Benchmark for C7H9AuN4S2 (P-1)

Volume. Calculations give 11.85 Å³/atom with r²SCAN+rVV10. Experiment gives 12.39 Å³/atom (100 K, diffraction) and 12.32 Å³/atom (100 K, diffraction).